PBEsol predicts that Fe substituting for Cu in Li2CuO2 (space group C2/m) (1 in 5) has a unit cell dimension a of 4.693 Å, a lattice parameter b of 9.136 Å, a length of lattice vector c of 2.876 Å, an avg. dopant–NN distance (4 neighbors) of 1.857 Å and a ΔV/V (per-atom volumes) of 0.185 %. r2SCAN predicts that W2Ti2C3Si (space group P-3m1) has a unit cell dimension a of 3.079 Å and a length of lattice vector c of 22.42 Å. LDA gives a Nb_Ti center in zirconium titanium oxide ZrTiO₄ (space group #119) (biaxial ε∥ = -1% on (001), doping level 1/5) a unit cell dimension a of 3.822 Å, a length of lattice vector c of 10.28 Å, an avg. dopant–NN distance (6 neighbors) of 1.977 Å and a ΔV/V (per-atom volumes) of 1.048 %. PBE+D3(BJ) predicts that a Bi_Nb center in NbS₃SeW (space group #156) (substituted fraction x = 1/4) has a unit cell dimension a of 3.301 Å, a length of lattice vector c of 12.31 Å, an avg. dopant–NN distance (6 neighbors) of 2.725 Å and a ΔV/V (per-atom volumes) of 3.836 %. PBEsol predicts that LiAgF4 (space group P21/c) has a unit cell dimension a of 5.383 Å, a lattice parameter b of 7.402 Å, a length of lattice vector c of 9.003 Å, a ρ of 3.940 g/cm^3, a mean nearest-neighbour distance of 1.913 Å and an angle β between the conventional lattice vectors a and c of 116.3 deg. PBEsol gives a Sb_Se center in Ca₄SeTe₃ (space group #221) (substituted fraction x = 1/4) a unit cell dimension a of 6.229 Å, an avg. dopant–NN distance (6 neighbors) of 3.222 Å and a ΔV/V (per-atom volumes) of 1.110 %. PBEsol gives the gallium lead silicide Ga₄PbSi (space group #160) a unit cell dimension a of 3.896 Å and a length of lattice vector c of 28.44 Å. PBE predicts that C₄Si (space group #160) has a unit cell dimension a of 2.777 Å and a length of lattice vector c of 34.18 Å. PBE gives Sc2AlN3 (space group Immm) a unit cell dimension a of 3.082 Å, a lattice parameter b of 4.453 Å, a length of lattice vector c of 9.223 Å, a ρ of 4.169 g/cm^3, a mean nearest-neighbour distance of 2.141 Å and a shortest interatomic contact of 2.109 Å. PBE+D3(BJ) gives As substituting for S (site 3 of 4) in NbW3S8 (space group Pmm2) (1 in 16) a unit cell dimension a of 3.183 Å, a lattice parameter b of 12.11 Å, a length of lattice vector c of 5.525 Å, an avg. dopant–NN distance (3 neighbors) of 2.609 Å and a ΔV/V (per-atom volumes) of 0.642 %. Experiment gives unstrained Tl (hexagonal, P63/mmc) a = 3.46, c = 5.53 Å. PBE gives hexagonal close-packed Tl (at a (0001) biaxial strain of -1%) a unit cell dimension a of 3.581 Å and a length of lattice vector c of 5.635 Å. r2SCAN predicts that an Al_Sn center in beta-N₄Sn₃ (space group #176) (substituted fraction x = 1/12) has a unit cell dimension a of 8.804 Å, a length of lattice vector c of 3.402 Å, an avg. dopant–NN distance (4 neighbors) of 1.889 Å and a ΔV/V (per-atom volumes) of -2.167 %. PBEsol gives P substituting for O (site 1 of 3) in HfTi3O8 (space group C222) (1 in 24) a unit cell dimension a of 5.448 Å, a lattice parameter b of 9.806 Å, a length of lattice vector c of 5.481 Å, an avg. dopant–NN distance (3 neighbors) of 2.407 Å and a ΔV/V (per-atom volumes) of 1.970 %. Measurements on InSb (P63mc) find a = 4.571, c = 7.522 Å (nanostructure, X-ray diffraction). Measurements on InSb (cubic -43m, F-43m) find a density of 5.77 g/cm³. r2SCAN predicts that wurtzite InSb has a unit cell dimension a of 4.624 Å, a length of lattice vector c of 7.612 Å, a ρ of 5.574 g/cm^3, a mean nearest-neighbour distance of 2.837 Å and a shortest interatomic contact of 2.837 Å. PBEsol predicts that Li4AuCuSb2 (space group R3m) has a unit cell dimension a of 4.513 Å, a length of lattice vector c of 22.08 Å, a ρ of 6.802 g/cm^3, a mean nearest-neighbour distance of 2.715 Å and a shortest interatomic contact of 2.663 Å. rev-vdW-DF2 predicts that the nickel gallium sulfide NiGa₂S₄ (space group #12) has a unit cell dimension a of 6.271 Å, a lattice parameter b of 3.613 Å and a length of lattice vector c of 12.01 Å.